{"formula": "L10 FePt", "sg": "P4/mmm, no. 123", "case": "under an applied pressure of 6 GPa", "xc": "HSE", "net moment [μB per atom]": 1.8, "measured": "FePt (P4/mmm) at ambient pressure: net moment = 1.7 μB/atom"}
{"formula": "CoF6Pt", "sg": "R-3, no. 148", "case": "under biaxial strain of +1.6% in the (10-10) plane", "xc": "PBEsol+U", "net moment [μB per atom]": 0.4}
{"formula": "Br5Cs2Ni", "sg": "I4mm, no. 107", "xc": "PBE0", "net moment [μB per atom]": 0.1}
{"formula": "AlCuIrNi", "sg": "F-43m, no. 216", "case": "constrained to the IrPtCuAl lattice", "xc": "HSE", "net moment [μB per atom]": 0.1}
{"formula": "CuFeZn2", "sg": "P4/mmm, no. 123", "xc": "r²SCAN", "net moment [μB per atom]": 0.7}
{"formula": "Al2GaMn6Si3", "sg": "Immm, no. 71", "xc": "HSE", "remark": "doubtful: it relaxed to a cell whose proportions differ from the given one's by over 8%", "net moment [μB per atom]": 1.9}
{"formula": "Ni3Sn", "sg": "Pm-3m, no. 221", "case": "constrained to the Ni3Ga lattice", "xc": "PBEsol+SOC", "net moment [μB per atom]": 0.0}
{"formula": "CuNi5", "sg": "P4/mmm, no. 123", "xc": "rVV10+SOC", "net moment [μB per atom]": 0.5}
{"formula": "ZrTiFe4", "sg": "F-43m", "xc": "AM05+SOC", "remark": "doubtful", "net moment [μB per atom]": 1.0}
{"formula": "Co2LaN2Sr", "sg": "P-4m2, no. 115", "case": "constrained to the SrLaRh2N2 lattice", "xc": "TPSS", "net moment [μB per atom]": 0.5}
{"formula": "C2CoN2S2", "sg": "C2/m, no. 12", "case": "under an applied pressure of 0.5 GPa", "xc": "HSE", "net moment [μB per atom]": 0.4}
{"formula": "Fe5Ga", "sg": "Cmmm, no. 65", "xc": "PBEsol+SOC", "net moment [μB per atom]": 1.9}